HSE06@PBE gives trigonal Ag2BaS2 (P-3m1, no. 164) (+3% biaxial strain in (10-10), no Poisson relaxation) a calculated smallest direct gap of 1.824 eV. PBEsol gives InGaN2 (R-3m) a density of 8.035 g/cm³, a mean distance to the nearest neighbour of 2.189 Å, a lattice constant a of 3.138 Å, a lattice constant c of 15.45 Å and a mean distance from the In site to its 6 nearest neighbours of 2.296 Å. PBEsol predicts that monoclinic Cd2O7V2 (C2/m, no. 12) ((001) in-plane biaxial strain of -2.4%) has a volume of 13.8 Å³ per atom. Experiment gives unstrained Cd2O7V2 (P-1) a volume of 12.79 Å³/atom (296 K, diffraction). MACE-MPA-0 (machine-learned potential) gives Pb2SnTiO6 (P4mm) a volume of 14.8 Å³ per atom.